PtAuPd2Zn4 in Pmmm by RPBE (remark: doubtful: it includes the strain energy of another functional's geometry) => energy of formation -0.42 eV per atom
trigonal N₂WZr in P3̄m1, #164 by DFT (PBE) => energy of formation -0.77 eV per atom
LaZn2 in P6/mmm by DFT (PBEsol) => energy of formation -0.32 eV per atom [experimental value: LaZn2 (Imma): formation enthalpy = -101 kJ/mol, or -0.349 eV per atom (give or take 0.061, at 298 K, by solution calorimetry in tin)]
orthorhombic As₂Cu₃I₂Ta in Imm2, #44 by PET-OMat-S (machine-learned potential) => energy of formation 0.11 eV per atom